Calculated properties

Task: estimate the DFT (PBE) result for titanium orthosilicate (I-4).
Answer: elastic stiffness coefficient c13 93.46 GPa, elastic stiffness coefficient c33 128.2 GPa, elastic stiffness coefficient c44 33.74 GPa, polycrystalline Poisson's ratio ν (Hill average) 0.386, isotropic aggregate VP 8.659 km s⁻¹ and polycrystalline transverse sound velocity 3.727 km s⁻¹

Q: What does PET-OMat-S (machine-learned potential) give for AlBP2 (P3m1)?
A: The mean atomic volume is 16.1 A^3/atom.

Q: What does DFT (PBEsol) give for defect chalcopyrite HgGa2Se4 (I-4)?
A: The average electron effective mass is 0.10 m_e.

Task: estimate the DFT (PBE) result for m-zirconia.
Answer: lattice parameter a 5.192 Å, b-axis length 5.244 Å, unit-cell parameter c 5.380 Å, ρ 5.668 g/cm^3, mean nearest-neighbour (NN) spacing 2.095 Å and cell angle beta (conventional cell) 99.66 degrees
Measurements on ZrO2 (P21/c) find a = 5.151, b = 5.212, c = 5.317 Å (high-resolution neutron powder diffraction, on the paper's own axes) and a density of 5.89 g/cm³ (baddeleyite, specific gravity).

Task: estimate the DFT (PBEsol) result for cinnabar-type mercury telluride (at 1 GPa).
Answer: lowest optical-branch frequency at the BZ center (negative for an imaginary mode) 24.68 cm-1

Q: What does rSCAN give for FeB-type PtY (+2.4% uniaxial strain along [001])?
A: The theoretical energy gap is 0.00 eV.

Task: estimate the DFT (PBEsol) result for CdCu2O4Sn (C2/m) (-3.6% biaxial strain in the (100) plane, other dimensions held).
Answer: mean in-plane stress (negative in compression) -9.739 GPa

Task: estimate the DFT (PBEsol) result for CsCl-type rubidium bromide (on the lattice of CsBr).
Answer: ε∞ (isotropic average) 2.818, polarization-averaged long-wavelength refractive index 1.679 and linear birefringence (e-ray index minus o-ray index) 0.000
Experimentally, unstrained RbBr (Fm-3m) has an electronic permittivity of 2.33. Experimentally, unstrained RbBr (rock-salt, Fm-3m) has a refractive index of 1.5483 (at 656 nm).